Simulation summary

NaKCl2 [R-3m], (11-20) surface, 4.3 Å film | DFT (PBE) | E_vac − E_CBM 1.67 eV
NaBiSeTe [R3m], (11-20) surface, 6.5 Å film | HSE06 hybrid DFT | E_vac − E_CBM 3.89 eV
Ni₂CuInSb [No. 156], neutral C interstitial (Cᵢ), 30-atom cell | DFT (PBEsol) | displacement d_max of the most displaced host atom 0.918 Å
TiSi [No. 194], (101̄0)-oriented surface, 11.8 Å film | DFT (PBE) | DOS near EF (about ±0.2 eV) 0.563 states/eV per atom
B2 ScAl [No. 221], (110)-oriented surface, 21.3 Å film | RPBE (remark: doubtful: it includes the strain energy of another functional's geometry) | surface energy 1.13 J m⁻²
LiOH [P4/nmm] | MACE-MPA-0+D3(BJ) (machine-learned potential) | volume 8.9 Å³/atom; vs experiment: volume 9.08 Å³/atom (diffraction)
ordered GaTe₀.₅Se₀.₅ [No. 186], 2D sheet, 2 layers | HSE06@PBE (remark: doubtful) | E_vac − E_CBM 4.19 eV
HfSnSi₂O₈ [No. 119], B at the Si position (BSi) (site 1 of 2), 25% B | WC | calculated maximum bandgap in the neighbourhood of the Fermi energy 1.960 eV | calculated energy of the lowest unoccupied state relative to the highest occupied state 0.217 eV